Computed values

With PBEsol, we obtain for rock salt tin telluride in Fm-3m, No. 225 a shear modulus (VRH average) of 31.62 GPa, a polycrystalline Young's modulus (Hill) of 77.72 GPa, a c<sub>11</sub> of 139.8 GPa, a c<sub>12</sub> of 1.78 GPa, a c<sub>44</sub> of 17.60 GPa and an isotropic Poisson ratio (VRH) of 0.229. When SnTe (Fm-3m) is measured, the shear modulus is 20.8 GPa (isotropic average of measured elastic constants), the Young's modulus is 51.2 GPa (ultrasonic pulse echo), the C11 is 109.3 GPa (298 K), the C12 is 7.5 GPa (298 K), the C44 is 9.7 GPa (single crystal) and the Poisson's ratio is 0.3 (ultrasonic pulse echo). Calculations on rhombohedral Mg<sub>2</sub>PCl in R3m, No. 160 (+2.4% biaxial strain in the (0001) plane, other dimensions held) with PBE yield an elastic strain energy of 9.548 meV per atom and a mean biaxial stress (tension positive) of 2.341 GPa. Calculations on rhombohedral ZrGe<sub>5</sub>N<sub>8</sub> in R-3m, No. 166 with PET-OMat-S+D3(BJ) (machine-learned potential) yield a V/N of 11 A^3/atom. Calculations on rhombohedral lithium hexafluoroarsenate in R-3, No. 148 with HSE06@PBE yield a calculated E<sub>g</sub>^dir of 7.812 eV. Calculations on romarchite (tin monoxide) with LDA (remark: without LO-TO splitting) yield a highest Γ-point phonon frequency of 472 cm-1. Calculations on monoclinic Zn<sub>4</sub>SSe<sub>2</sub>Te in Pm, No. 6 with PET-OMat-S+D3(BJ) (machine-learned potential) yield a lowest optical phonon frequency at Γ (imaginary shown as negative) of 39.48 cm-1. With PBE, we obtain for tetragonal Tl<sub>2</sub>In<sub>2</sub>IClBr<sub>2</sub> in P4mm, No. 99 an a-axis lattice constant of 5.771 Å, a unit cell dimension c of 8.492 Å, a crystal density of 5.640 g cm⁻³, a mean nearest-neighbor separation of 3.267 Å, a minimum first-shell coordination distance d<sub>min</sub> of Br of 3.227 Å and a d<sub>max</sub> from Br to its first coordination shell of 4.348 Å. With PBE, we obtain for monoclinic hafnium niobium nitride (HfNb<sub>2</sub>N<sub>3</sub>) in C2/m, No. 12 (remark: doubtful: it includes the strain energy of another functional's geometry) a formation enthalpy of -1.3 eV per atom. With PBEsol, we obtain for trigonal HgZn<sub>3</sub>S<sub>3</sub>Se in P3m1, No. 156 (+2% uniaxial strain along [1-100]) an a-axis lattice constant of 3.960 Å, a unit cell dimension c of 12.92 Å, a crystal density of 5.492 g cm⁻³, a mean nearest-neighbor separation of 2.366 Å, a minimum first-shell coordination distance d<sub>min</sub> of S of 2.313 Å and a d<sub>max</sub> from S to its first coordination shell of 2.516 Å. Calculations on orthorhombic sodium rubidium hydride (NaRb<sub>3</sub>H<sub>4</sub>) in Pmmm, No. 47 (Pmm2 order) with r2SCAN yield a V/N of 24 A^3/atom. Calculations on cubic MoW<sub>3</sub> intermetallic in Fm-3m, No. 225 (-1% biaxial strain in the (001) plane) with optB88-vdW (remark: doubtful: the k-mesh, or the interpolation on it, may be too coarse) yield a DOS within ~0.2 eV of E<sub>F</sub> of 0.508 states/eV per atom and a mean magnitude of the group velocity on the Fermi surface of 5.146 10⁵ m/s. Calculations on Cd3SeTe2 in Imm2 (+0.75% biaxial strain in the (010) plane) with LDA yield a calculated E<sub>g</sub>^dir of 0.250 eV.